DFT results

Task: estimate the GW (G₀W₀@PBE) result for tetragonal perovskite RbTaO3.
Answer: calculated direct gap E_g,dir 4.151 eV

Q: What does HSE06@PBE give for ordered Ge0.5Si0.5O2 (space group C2) (+3% [001] uniaxial strain)?
A: The calculated direct gap E_g,dir is 6.369 eV.

Q: What does PBEsol+D3(BJ) give for MgZn2Te3 (space group Cm) (ε = +3% along [100], all other strain components zero)?
A: The calculated direct gap E_g,dir is 1.087 eV.

Q: What does PBE0@PBE give for Ag2PbO2 (space group C2/c) (biaxially strained by +3% in the (001) plane)?
A: The calculated direct gap E_g,dir is 3.578 eV.

Task: estimate the PBE result for Pb2CdS2Se (space group P3m1).
Answer: calculated direct gap E_g,dir 0.617 eV

Q: What does HSE06 give for ordered RbBr0.5I0.5 (space group P4/mmm) (same cell size and shape as Cs2BrI)?
A: The calculated direct gap E_g,dir is 4.725 eV.

Q: What does GW (G₀W₀@PBEsol) give for vacancy-ordered double perovskite Cs2SnCl6?
A: The calculated direct gap E_g,dir is 5.227 eV.
Experiment gives it an optical gap of 4.89 eV (powder, diffuse reflectance).

Q: What does HSE06 give for Na3SI (space group Pm-3m) (started as Pm-3m)?
A: The calculated direct gap E_g,dir is 3.475 eV.

Q: What does HSE06 give for hexagonal GeSb4Te7 (space group P-3m1) (remark: doubtful: the step to a band edge, which was taken from another method's bands, may not hold here)?
A: The calculated direct gap E_g,dir is 0.368 eV.

Task: estimate the HSE06 result for ordered MgS0.25Se0.25Te0.5 (space group P3m1).
Answer: calculated direct gap E_g,dir 2.607 eV

Q: What does r²SCAN+D3(BJ) give for BaCuSeF (space group P4/nmm)?
A: The calculated direct gap E_g,dir is 1.732 eV.
Experiment gives BaCuSeF (P4/nmm) a band gap of 3.0 eV (P4/nmm, 298 K, bulk, undoped).

Q: What does PBE give for Cu3Al3N2F6 (space group P-4m2) (at p = 4 GPa) (remark: doubtful: the gap is so narrow that the bands may be crossed or inverted)?
A: The calculated direct gap E_g,dir is 0.141 eV.

Task: estimate the GW (G₀W₀@PBE) result for quartz (SiO2) (space group P3_221) (biaxially strained by +1.5% in the (11-20) plane).
Answer: calculated direct gap E_g,dir 9.174 eV
Experiment gives unstrained SiO2 (P42/mnm) an optical gap of 8.75 eV (single crystal, 290 K, optical absorption threshold).

Q: What does LDA give for MgCd2Zn3O6 (space group Cm) (+1.5% [001] uniaxial strain)?
A: The calculated direct gap E_g,dir is 0.345 eV.

Q: What does mBJ give for cubic SrHfO3 (+0.8% [110] uniaxial strain)?
A: The calculated direct gap E_g,dir is 5.585 eV.
As measured, SrHfO3 (Pnma) has a band gap of 6.1 eV (film, spectroscopic ellipsometry).

Q: What does PBE give for ordered W0.5Mo0.5O3 (space group Pmm2) (biaxially strained by -2.4% in the (001) plane)?
A: The calculated direct gap E_g,dir is 0.929 eV.

Q: What does LAK give for ordered W0.5Mo0.5S2 (space group Pm)?
A: The calculated direct gap E_g,dir is 1.800 eV.
Measurements on W0.5Mo0.5S2 (alloy, P63/mmc) find a smallest direct gap of 1.85 eV (photoluminescence).

Q: What does HSE06@PBE give for ordered In0.5Al0.5As0.5P0.5 (space group Pmn2_1) (same cell size and shape as InGaAsP)?
A: The calculated direct gap E_g,dir is 2.035 eV.

Task: estimate the HSE06 result for SrPbZrTiO6 (space group P4mm) (-1.5% [001] uniaxial strain).
Answer: calculated direct gap E_g,dir 3.769 eV

Task: estimate the HSE06 result for Hf2ZrSiO8 (space group I-4m2) (biaxially strained by -1.5% in the (001) plane).
Answer: calculated direct gap E_g,dir 5.867 eV

Task: estimate the HSE06+D3(BJ) result for ordered Hf0.25Zr0.25Ti0.5O2 (space group Pmmm).
Answer: calculated direct gap E_g,dir 3.390 eV

Q: What does TASK give for Cu2GaScO4 (space group P-3m1)?
A: The calculated direct gap E_g,dir is 2.415 eV.

Task: estimate the HSE06 result for MgZnSn2O6 (space group R3).
Answer: calculated direct gap E_g,dir 3.876 eV

Task: estimate the PBE result for ordered Mg0.25Cd0.25Zn0.5S (space group Pm) (+3% (001) biaxial strain, out-of-plane dimension fixed).
Answer: calculated direct gap E_g,dir 1.691 eV

Q: What does HSE06 give for LaSc2AlO6 (space group Pmn2_1)?
A: The calculated direct gap E_g,dir is 5.357 eV.

Task: estimate the PBE result for InGaAl3N5 (space group R3m) (-2% biaxial strain in the (0001) plane).
Answer: calculated direct gap E_g,dir 1.076 eV

Q: What does PBE give for ordered WSe0.5Te1.5 (space group P3m1)?
A: The calculated direct gap E_g,dir is 0.957 eV.

Q: What does HSE06@PBE give for ZrGe3O8 (space group Pmmm)?
A: The calculated direct gap E_g,dir is 2.962 eV.

Q: What does PBE+rVV10L give for Zn2SnGeO6 (space group R3) (+2.4% biaxial strain in the (0001) plane)?
A: The calculated direct gap E_g,dir is 1.894 eV.

Q: What does PBE give for HfNiSi (space group F-43m)?
A: The calculated direct gap E_g,dir is 1.148 eV.

Q: What does HSE06@PBE give for theta-Al2O3 (biaxially strained by -1% in the (001) plane)?
A: The calculated direct gap E_g,dir is 6.949 eV.
In the lab, unstrained Al2O3 (sapphire, R-3c) shows a band gap of 8.86 eV (perpendicular orientation).

Q: What does RPBE give for Na6BiSbO8 (space group P2)?
A: The calculated direct gap E_g,dir is 1.402 eV.